First-principles data

| formula | symmetry | case | method | remark | result |
|---|---|---|---|---|---|
| Rh4AuSb12 | Im-3 | (110) surface | r2SCAN meta-GGA | - | surface energy σ 0.8 J/m² |
| CaPdSn2O6 | Cmmm | interstitial H | the study of a defect in HSE06 (with r²SCAN+rVV10's lattice and size correction) | - | HSE06 donor level of Hi below the conduction band minimum 0.38 eV; deepest defect transition level measured from the nearer of the VBM and CBM (HSE06) 0.38 eV; formation energy of interstitial H⁺ at the valence band maximum (HSE06, relative to H2 gas) 0.76 eV |
| Ga2 Ge2 Se16 Sr6 Zn3 | I2_13, No. 199 | - | r²SCAN+rVV10 | - | decomposition energy (negative if stable) 20 meV/atom |
| Co16 Ni17 Sc15 | F-43m, No. 216 | - | r2SCAN meta-GGA | - | calculated VBM–CBM gap 0.0 eV |
| Lu1 Os2 Re3 Ta4(0 0 1) surface | P4/mmm, No. 123 | - | r2SCAN meta-GGA | - | surface energy σ 2.2 J/m² |
| Bi1 Ga2 S4 | P4/nnc, No. 126 | - | the study of doping limits (r²SCAN, against HSE06's band edges) | - | n-type Fermi-level pinning position below the conduction band edge 0.71 eV |
| C33 Si31 | P-43m, No. 215 | - | HSE06 hybrid DFT | - | heat of formation -0.2 eV per atom |
| Mn1 Rh1 Te4 | P2/m, No. 10 | - | r2SCAN meta-GGA | - | volume 25 Å³ per atom |
| Mo2 Sc1 Tc2 Ti2 | R-3m, No. 166 | - | r2SCAN meta-GGA | - | G 75 GPa; E 196 GPa |
| phenacite-type lithium orthomolybdate | - | - | r2SCAN meta-GGA | - | magnetic moment per atom 0.0 μ_B/atom |
| Fe1 Ga4(0 0 1) surface | P4/mmm, No. 123 | - | r2SCAN meta-GGA | - | surface energy σ 0.8 J/m² |
| Au1 Hf18 O48 Sn5 | P2, No. 3 | - | r2SCAN meta-GGA | the magnetic order is undecided | maximum on-site magnetic moment 0.38 μ_B; saturation magnetization 0.01 T |
| melilite-type distrontium magnesium disilicate(1 0 1) surface | - | - | r2SCAN meta-GGA | - | IP 5.4 eV |
| LaP3N6 | Pa-3 | - | an estimate of Ce³⁺'s light (r²SCAN+U ΔSCF and a learned potential's force constants, scaled to measurement) | - | estimated Eem (Ce³⁺, 5d→4f) 3.78 eV |
| La5 O12 V2 | C2, No. 5 | - | r²SCAN+U | - | formation energy of a surface O vacancy 3.61 eV |
| calcium metavanadate (CaV2O6) | I4/mmm, No. 139 | - | r²SCAN+rVV10 | - | volumetric mass density 3.61 g/cc; decomposition energy (negative if stable) 132 meV/atom; crystal binding energy relative to isolated atoms 5.96 eV per atom |
| Li2 S3 Ti1 | C2/m, No. 12 | - | r²SCAN+rVV10 | - | heat of formation -1.6 eV per atom |
| Au1 In3 K1 Pb1 | Cmcm, No. 63 | - | r2SCAN meta-GGA | - | bulk modulus 42 GPa |
| Ba2BiCoO6 | I4/mmm | - | r²SCAN+U | - | volumetric mass density 7.50 g/cc; decomposition energy (negative if stable) 15 meV/atom |
| Ba1 Ge1 Pd1(1 0 0) surface | P2_13, No. 198 | - | r2SCAN meta-GGA | - | workfunction 3.0 eV |
| Mg3WN4 | Pmn21 | - | G₀W₀@r²SCAN | - | calculated G₀W₀ quasiparticle band gap 4.92 eV |
| Al2 N3 Y1 | Cmc2_1, No. 36 | Be atom occupying an Al lattice site (Be_Al) | r²SCAN, against HSE06's band edges | - | deepest defect level measured from the nearest band edge 0.82 eV; energy of the defect's acceptor level (E_VBM = 0) 0.82 eV |
| Li2 Mg1 Se4 Si1 | I-4, No. 82 | - | r²SCAN, averaged at 300 K, over all directions | - | mean hole effective mass mh* 1.85 m₀ |
| Mo1 N8 Ta7 | P-6m2, No. 187 | - | DFT (PBEsol) | - | heat of formation -1.2 eV per atom |